Simulation summary

SnSi4Ge5 (R3m) was studied in HSE, where its theoretical smallest direct gap equals 0.483 eV.

Mg₄Sc₄ZnCu (Cmmm, #65) was studied in GGA-PBEsol, where its lowest optical phonon at the zone centre (negative if imaginary) equals 43.24 cm⁻¹.

AgSnGaF₆ (P3, #143) was studied in DFT-LDA, where its volume equals 12.0 Å³ per atom.

AgAl₇ (Fm-3m, #225) was studied in GGA-PBEsol, where its volume equals 16.2 Å³ per atom.

lutetium pyrogermanate (C2/m, #12) was studied in SevenNet-l3i5 (machine-learned potential), where its shear modulus (Hill average) equals 51.96 GPa, its Young's modulus (Hill average) equals 138.0 GPa, its Poisson's ratio (Hill average) equals 0.328, its longitudinal speed of sound in a polycrystal equals 5.520 km/s, its transverse speed of sound in a polycrystal equals 2.795 km/s and its elastic Debye temperature equals 389.1 K.

Within HSE06+D3, arsenic sulfoiodide (P2₁/m, #11) is found to have a density of 4.335 g/cm³, a mean distance to the nearest neighbour of 2.487 Å, a lattice constant a of 6.786 Å, a lattice constant b of 3.840 Å, a lattice constant c of 6.888 Å and a β of the conventional cell of 93.55 °.

Within r²SCAN, Si₄C₃Ge (I-42m, #121) (uniaxial [001] strain of -0.8%) is found to have a theoretical smallest direct gap of 0.375 eV.

Within HSE, YZn3P3 (P63/mmc) is found to have a lattice constant a of 3.991 Å, a lattice constant c of 19.88 Å, a density of 4.578 g/cm³ and a mean distance to the nearest neighbour of 2.459 Å.

SrBiPO₆ (P312, #149) was studied in r²SCAN+D3(BJ), where its hole mass (harmonic mean over directions) equals 4.359 m_e.

chalcopyrite copper aluminum ditelluride was studied in PBEsol+U, where its volume equals 27.1 Å³ per atom.

Pd4S (P-421c) (+1.2% uniaxial strain along [100]) was studied in PET-OMat-S (machine-learned potential) (remark: without LO-TO splitting), where its highest zone-center phonon frequency equals 296 cm⁻¹.

V₅Mo₃ (P4/mmm, #123) (using the Ta₅Mo₃ cell parameters) was studied in r²SCAN, where its mean distance to the nearest neighbour equals 2.763 Å and its mean distance from the V site to its first shell of neighbours equals 2.974 Å.

Within r²SCAN, MgZn₄S₅ (I-4, #82) (using the MgZn₄Se₅ cell parameters) (remark: without LO-TO splitting) is found to have a highest zone-center phonon frequency of 282 cm⁻¹.

Lu₂PdAl₆ (P-3m1, #164) was studied in r²SCAN, where its resistivity from phonons at 300 K (in the basal plane) equals 29.27 μΩ cm, its resistivity from phonons at 300 K (along c) equals 28.31 μΩ cm, its electron-phonon coupling constant λ equals 0.481 and its electrons' mean free path at 300 K equals 6.204 nm.

Ti₃IrCo₂ (P4/mmm, #123) was studied in BLYP, where its net magnetic moment equals 0.22 μB per atom.

LiCaRuGa₃ (R3m, #160) (+0.75% (0001) biaxial strain) was studied in r²SCAN+SOC, where its density of states within about 0.2 eV of the Fermi level equals 0.586 states/eV per atom, its energy relative to the unstrained cell equals 0.891 meV/atom and its mean in-plane stress, positive in tension equals 1.065 GPa.

Ti₃Pt₄ (I4/mmm, #139) (using the Ti₃Cu₄ cell parameters) was studied in AM05, where its density of states within about 0.2 eV of the Fermi level equals 0.750 states/eV per atom.

Within M06-SX, RbBe₂BO₃F₂ (R32, #155) is found to have a volume of 12.2 Å³ per atom. Experiment gives RbBe2BO3F2 (R32) a volume of 12.53 Å³/atom (293 K, diffraction).

Within DD-r²SCANH, Na₄RaP₂ (R-3m, #166) is found to have a theoretical band gap of 1.80 eV.

AgScI4 (I-4) (at 3 GPa) was studied in r²SCAN+D3(BJ)-ATM, where its volume equals 34.7 Å³ per atom.

Within GGA-PBEsol, YLuV₂Se₈ (I-4, #82) (remark: doubtful: the cell and its end members may not have kept one structure) is found to have an energy of mixing from YVSe4 and LuVSe4 in the I41/a structure of 0.291 meV/atom.

RbFeSe₂ (C2/c, #15) (-0.8% (010) biaxial strain) was studied in MACE-MPA-0 (machine-learned potential), where its highest zone-centre vibration of the computed cell equals 261.6 cm⁻¹, its energy relative to the unstrained cell equals 0.334 meV/atom and its mean in-plane stress, positive in tension equals -0.241 GPa.

Sc₄InN₂S (P-6m2, #187) was studied in HISS, where its density of states within about 0.2 eV of the Fermi level equals 0.347 states/eV per atom.

ferroelectric lithium niobate (R3c, #161) was studied in PET-OMAD-S (machine-learned potential), where its elastic constant C44 equals 60.85 GPa, its Poisson's ratio (Hill average) equals 0.243, its longitudinal speed of sound in a polycrystal equals 6.566 km/s, its transverse speed of sound in a polycrystal equals 3.826 km/s and its elastic Debye temperature equals 576.7 K. Measurements on LiNbO3 (R3c) find a C44 of 60.1 GPa (trigonal, single crystal, 293 K, ultrasonic), a Poisson's ratio of 0.25, a longitudinal speed of sound of 7.4 km/s, a transverse speed of sound of 3.777 km/s (trigonal, single crystal, 293 K, Hill average of single-crystal constants, adiabatic, resonance) and a Debye temperature of 583 K (4 to 10 K, calorimetric, niobium-rich crystal, heat capacity).

Li₂Au₂SnPbO₄ (C2, #5) was studied in GGA-PBEsol, where its mean distance from the Li site to its 2 nearest neighbours equals 1.873 Å.

Within PBEsol+U, AgZnAsS₄ (I-4, #82) is found to have a theoretical band gap of 1.36 eV.

LiSc2TaO6 (R3) (+2.25% biaxial strain in the (0001) plane) was studied in WC, where its volume equals 11.7 Å³ per atom.

Within r²SCAN, Al₃BSb₂As₂ (Amm2, #38) is found to have a volume of 23.5 Å³ per atom.

Within WC, YScO₂S (P4mm, #99) is found to have a theoretical smallest direct gap of 3.207 eV.

Be₃Zn₃TeSe₅ (Cm, #8) was studied in r²SCAN+D3(BJ)-ATM+SOC, where its formation energy equals -0.75 eV per atom.

Li₂HgGeS₂Te₂ (C2, #5) was studied in GGA-PBEsol, where its bulk modulus equals 35 GPa.

ScY₂AlN₄ (R-3m, #166) was studied in PET-MAD-S 1.6 (machine-learned potential) (remark: without LO-TO splitting), where its highest zone-center phonon frequency equals 662 cm⁻¹.